Computed values

When ZrGe [Fm-3m] is calculated with PET-OMat-S (machine-learned potential), the cell volume per atom is 20.6 Å³ per atom. When CsVBr3 (P63/mmc) is measured, the volume is 31.36 Å³/atom (diffraction). We ran SevenNet-l3i5 (machine-learned potential) on CsVBr3 [P63/mmc, no. 194] (remark: not the ground state) and found that its cell volume per atom is 34.3 Å³ per atom. When Al3InSbAs3 [R3m, no. 160] is calculated with MACE-MPA-0 (machine-learned potential), the cell volume per atom is 26.2 Å³ per atom. We ran MACE-MPA-0+D3(BJ) (machine-learned potential) on In9AlGa2Se12 [P31m, no. 157] and found that its cell volume per atom is 28.9 Å³ per atom. We ran PBE+D3(BJ) on InGa5P3Sb2As [Pm, no. 6] and found that its cell volume per atom is 24.4 Å³ per atom. We ran GFN1-xTB (tight binding) on ordered Ge0.7Sn0.3 [Imm2, no. 44] and found that its cell volume per atom is 26.4 Å³ per atom. We ran EAM (force field) on PdAg3 [Pnnm, no. 58] and found that its cell volume per atom is 16.4 Å³ per atom. We ran DFT (r2SCAN) on MgCdZn2Si2O8 [C2/m] and found that its cell volume per atom is 10.2 Å³ per atom. When In6SbAs5 [P31m, no. 157] is calculated with MACE-MPA-0 (machine-learned potential), the cell volume per atom is 30.7 Å³ per atom. We ran PET-OMat-S (machine-learned potential) on HfTiO4 [P21] and found that its cell volume per atom is 10.8 Å³ per atom. In the lab, NbN (Fm-3m) shows a volume of 10.57 Å³/atom (diffraction). When cubic niobium mononitride is calculated with rVV10, the cell volume per atom is 11.3 Å³ per atom. As measured, Ge (Fd-3m) has a volume of 22.64 Å³/atom (298 K, diffraction). When simple cubic Ge [Pm-3m] is calculated with DFT-PBEsol, the cell volume per atom is 19.0 Å³ per atom. When ordered CoP0.5As0.5 [Pmn21, no. 31] is calculated with SevenNet-l3i5 (machine-learned potential), the cell volume per atom is 12.4 Å³ per atom. We ran DFT-PBEsol on MoSi2-type Ti2Zn and found that its cell volume per atom is 15.7 Å³ per atom. We ran DFT (r2SCAN) on GeSi2C2Sn [Cm] and found that its cell volume per atom is 15.2 Å³ per atom. When ordered In0.5Ga0.5N [Cm, no. 8] is calculated with DFT-PBEsol, the cell volume per atom is 13.3 Å³ per atom. In the lab, MgO (Fm-3m) shows a volume of 9.34 Å³/atom (296 K, diffraction). We ran DFT (r2SCAN) on wurtzite magnesia and found that its cell volume per atom is 11.7 Å³ per atom. When ordered Al0.25In0.75N [P-43m, no. 215] is calculated with optB88-vdW, the cell volume per atom is 14.8 Å³ per atom. When Cs2TaCl6 (Fm-3m) is measured, the volume is 30.10 Å³/atom (200 K, diffraction). We ran PET-OMat-S (machine-learned potential) on Cs2TaCl6 [I4/mmm, no. 139] and found that its cell volume per atom is 33.4 Å³ per atom. We ran revPBE on LaAu [Cmcm, no. 63] and found that its cell volume per atom is 28.4 Å³ per atom. When CaSiGe [R3m] is calculated with DFT (r2SCAN), the cell volume per atom is 23.1 Å³ per atom. When ScGeBiTe4 [R3m, no. 160] is calculated with DFT (LDA), the cell volume per atom is 29.3 Å³ per atom. We ran MACE-MPA-0 (machine-learned potential) on InAl2GaO6 [R3] and found that its cell volume per atom is 10.1 Å³ per atom. When ordered Sn0.25Ge0.75 [P3m1, no. 156] is calculated with PET-OMAD-S (machine-learned potential), the cell volume per atom is 25.7 Å³ per atom.